DFT results

r2SCAN+U predicts that FNi3O3 (No. 166) has a largest atomic magnetic moment of 1.64 μ_B, a magnetisation μ_0M of 0.16 T, a spin polarization ratio at the Fermi energy (absolute value) of 100 % and an energy of the lowest non-ferromagnetic order relative to the ferromagnetic state of -30 meV per magnetic atom.
r2SCAN+U+rVV10 gives F5Fr2Mn (No. 5) an E_f of -2.96 eV/atom.
r2SCAN gives Tm6AuSiN2 (R32) (remark: 4f levels left out) a calculated bandgap energy of 0.00 eV.
r2SCAN gives AlLiO3V (No. 12) a mean atomic volume of 8.9 Å3/atom.
r2SCAN predicts that NiO6ScSr3 (No. 167) has a mean atomic volume of 13.2 Å3/atom.
r2SCAN gives LaZnGa (P63/mmc) a density of 6.47 g/cc, a decomposition energy (negative if stable) of 24 meV atom⁻¹, an E_coh per atom of 3.35 eV/atom and a density of states at the Fermi level of 0.39 per eV per atom.
r2SCAN+rVV10 predicts that CdLi2Te5Y2 (No. 156) has a density of 5.27 g/cc, a decomposition energy (negative if stable) of 23 meV atom⁻¹ and an E_coh per atom of 3.88 eV/atom.
r2SCAN gives CuMgSr (No. 62) a mean atomic volume of 25.6 Å3/atom.
r2SCAN+rVV10 gives vanadium(II) selenide (VSe) (No. 194) (NSP calculation) a density of 7.00 g/cc, an E_coh per atom of 4.42 eV/atom and a density of states at the Fermi level of 0.897 per eV per atom.
PBE predicts that LuOs2 (No. 227) has a calculated bandgap energy of 0.00 eV. Experiment gives LuOs2 (P63/mmc) a band gap of 0 eV (a metal, no gap).
r2SCAN+rVV10 gives FGaO4S (No. 8) an E_f of -1.88 eV/atom.
a fit to the RPA's screening (on r2SCAN's bands) gives low-barium disilicate an inverse range of the dielectric screening of 1.36 Å⁻¹.
r2SCAN gives MoZn7 (Fm-3m) (no spin) a calculated bandgap energy of 0.00 eV.
r2SCAN gives AgEuSeF (P4/nmm) a magnetic moment per atom of 1.75 μB per atom.
r2SCAN+rVV10 gives MnO2Rb (No. 11) a calculated smallest valence-to-conduction band separation at the same k-point of 2.24 eV.
HSE06 predicts that Cs2F6PbZn (No. 225) has an E_f of -2.61 eV/atom.
r2SCAN gives NaSe4Tl3 (No. 97) a density of 7.08 g/cc, a decomposition energy (negative if stable) of 16 meV atom⁻¹ and an E_coh per atom of 2.70 eV/atom.
r2SCAN predicts that Mn3Fe4Pt6Al7 (P4mm) has an E_f of -0.62 eV/atom.
r2SCAN predicts that FeMn4Rh (No. 65) has a mean atomic volume of 13.6 Å3/atom.
PBEsol+DMFT at 600 K with a fixed double counting predicts that LiNiH2 (R-3m) (double counting: fixed, kelvin: 600) has a smaller of the magnetic-ion shares of the valence and conduction band edge states in DMFT, taken as 0 when no gap exists or a wide band sets it of 0.0 %.
diffusion Monte Carlo on cohesion (with LDA's fixed nodes) gives Br5Cs2Sb (No. 107) a diffusion Monte Carlo cohesive energy of 2.80 eV/atom.
r2SCAN predicts that FGdO2Yb (No. 164) has a magnetic moment per atom of 0.00 μB per atom.
PBE predicts that Ir2TaZr (No. 123) has a shear modulus of 71 GPa and a Young's modulus E of 192 GPa.
r2SCAN predicts that BeF6Pd (No. 148) has a calculated bandgap energy of 2.11 eV.
the learned potential PET-MAD, at its own relaxed structure and not DFT's gives Al2Ba3O6 (No. 2) a MLFF-relaxed volume of 18.01 Å3/atom, a formation energy after relaxation with a machine-learned potential only of -3.122 eV/atom and an energy above the hull after geometry optimization with a machine-learning force field alone of 16 meV atom⁻¹.
r2SCAN predicts that Lu2CoIn (Fm-3m) has a density of 10.01 g/cc, a decomposition energy (negative if stable) of 46 meV atom⁻¹, an E_coh per atom of 4.28 eV/atom and a density of states at the Fermi level of 0.31 per eV per atom.
r2SCAN predicts that Au3I7Mo3Se7 (No. 146) has a magnetic moment per atom of 0.00 μB per atom.
r2SCAN predicts that BeS2Zn (No. 216) has an E_f of -1.05 eV/atom.
r2SCAN gives LiBeH3 (P-1) a density of 0.67 g/cc and an E_coh per atom of 2.73 eV/atom.
r2SCAN+rVV10 predicts that AgF6KPd (No. 149) has a mean atomic volume of 16.6 Å3/atom.
r2SCAN gives Cl3Cs2I3Sn (No. 160) a calculated smallest valence-to-conduction band separation at the same k-point of 1.30 eV.
r2SCAN+rVV10 predicts that NaLuBr4 (P2/c) has a magnetic moment per atom of 0.00 μB per atom.